Crystal, Symmetry, System, Theory, Average volume per atom [Å³ per atom], measured
C16H6Cl2N4, P21/c, at 3 GPa, HSE06+D3(BJ), 9.8, "C16H6Cl2N4 (P21/c) at ambient pressure: volume 11.69 Å³/atom (296 K, diffraction)"
Hg3BeS2Se2, Cmm2, -, r²SCAN, 24.3, -
Cd1 Nb1 Pt2, P4/mmm, -, GGA-PBEsol, 16.3, -
Co1 H6 Li1 Na2, P-3m1, -, r²SCAN, 10.4, -
Ag8 Cd1, I4/mmm, -, r²SCAN+rVV10, 17.2, -
Sc4SbTe4, C2/m, -1% uniaxial strain along [001], HSE, 27.5, -
Al1 La1 O5 Si1, C2/c, -, r²SCAN, 11.4, -
Tl1 Zr5, Cmmm, -, PET-OMat-S (machine-learned potential), 23.0, -